Computed values

1. HgAlInSe4 (I-4): PET-OMAD-S (machine-learned potential) C44 25.19 GPa, ω_max(Γ) of the simulation cell 357.1 cm-1, energy relative to the composition-weighted average of HgIn2Se4 and HgAl2Se4 in their I-4 forms 0.654 meV per atom, ν (Hill average) 0.271, longitudinal wave velocity of the polycrystalline aggregate 3.041 km s⁻¹, transverse sound velocity v_t of the polycrystalline aggregate 1.704 km s⁻¹
2. intermetallic RePt8 (I4/mmm): r2SCAN+SOC electronic DOS in a window of about ±0.2 eV centered on the Fermi energy 1.104 states/eV per atom
3. AlSnTe3 (P-31m), -2% biaxial strain in the (0001) plane: r2SCAN+rVV10 unit-cell parameter a 6.992 Å, length of lattice vector c 7.399 Å, ρ_calc 5.603 g/cm^3, ⟨d_NN⟩ 2.752 Å, shortest Te–X distance (X in the first shell) 2.737 Å, longest center-to-vertex distance in the Te coordination polyhedron 2.823 Å
4. chalcopyrite MgSiAs2 (I-42d), -1.5% biaxial strain in the (001) plane: HSE06 unit-cell parameter a 5.831 Å, length of lattice vector c 10.91 Å, ρ_calc 3.621 g/cm^3, ⟨d_NN⟩ 2.416 Å, shortest Mg–X distance (X in the first shell) 2.601 Å, longest center-to-vertex distance in the Mg coordination polyhedron 2.601 Å [experimental value: unstrained MgSiAs2 (I-42d): a = 5.908, c = 10.6 Å]
5. In3GaAl2As6 (indium gallium aluminum arsenide) (P-4m2): PBEsol compression modulus 63 GPa
6. CaZrN2 (calcium zirconium nitride) (R-3m): r2SCAN+rVV10 average volume per atom 13.2 A^3/atom
7. rock salt GaN (Fm-3m): r2SCAN longitudinal wave velocity of the polycrystalline aggregate 7.836 km s⁻¹, transverse sound velocity v_t of the polycrystalline aggregate 4.653 km s⁻¹, θ_D^el 726.3 K [experimental value: GaN (P63mc): transverse speed of sound = 4.444 km/s (single crystal, average of measured single-crystal elastic constants), Debye temperature = 608 K; GaN (wurtzite, P63mc): longitudinal speed of sound = 8 km/s]
8. Pd2Si (palladium silicide) (P4/nmm): PET-OMat-S (machine-learned potential) G_H 43.36 GPa, VRH-averaged elastic modulus E 119.4 GPa, C11 187.5 GPa, C12 146.2 GPa, C13 127.1 GPa, C33 305.3 GPa
9. Ca6Si2SO (C2/m): LDA average volume per atom 22.8 A^3/atom
10. SnGe3 (tin germanide) (R3m), +1% biaxial strain in the (0001) plane: HSE06 computed energy band gap 0.00 eV
11. Ir3In2Al (P4/mmm): r2SCAN electronic DOS in a window of about ±0.2 eV centered on the Fermi energy 0.306 states/eV per atom
12. intermetallic CoPt8 (I4/mmm), +1.5% biaxial strain in the (001) plane: HSE06 net magnetic moment μ 0.55 μB/atom
13. LaRu (P63/mmc): HSE06 computed energy band gap 0.00 eV
14. Zr2TiHfO8 (zirconium titanium hafnium oxide) (C222), on the lattice of Zr2TiGeO8: evGW0@r2SCAN computed energy band gap 5.59 eV
15. NaAsSe2 (R3m): PBEsol ΔH_f -0.51 eV/atom
16. TaNi2Si2 (I4/mmm): TPSS electronic DOS in a window of about ±0.2 eV centered on the Fermi energy 0.475 states/eV per atom
17. AlLi2BSe4 (I-4): PBEsol lowest optical phonon frequency at Γ (imaginary shown as negative) 75.51 cm-1, orientationally averaged electronic relative permittivity ε_r,∞ 5.702, long-wavelength index of refraction (isotropic average) 2.388, refractive index difference n_e − n_o 0.052
18. VS2 (vanadium sulfide) (P63mc): HSE06+D3(BJ) (remark: doubtful) ΔH_f -1.11 eV/atom
19. intermetallic NbPtAl2 (P4/mmm): r2SCAN average volume per atom 15.5 A^3/atom
20. intermetallic AgAuSn (F-43m): PBEsol room-temperature resistivity 19.3 micro-ohm cm
21. eta-Sn4Au (Ccce), +3% uniaxial strain along [100]: LDA electronic DOS in a window of about ±0.2 eV centered on the Fermi energy 0.482 states/eV per atom
22. 3R-MoSe2 (R3m), +0.5% uniaxial strain along [1-100]: PBEsol+DMFT maximum long-time d-shell magnetic moment in the paramagnetic phase 0.000 μB, maximum equal-time d-shell moment 1.750 μB
23. intermetallic ScRhPd2 (P4/mmm): r2SCAN lowest optical phonon frequency at Γ (imaginary shown as negative) 134.9 cm-1
24. BaAu2O4 (barium gold oxide) (I41/a): HSE06 computed smallest direct gap 3.105 eV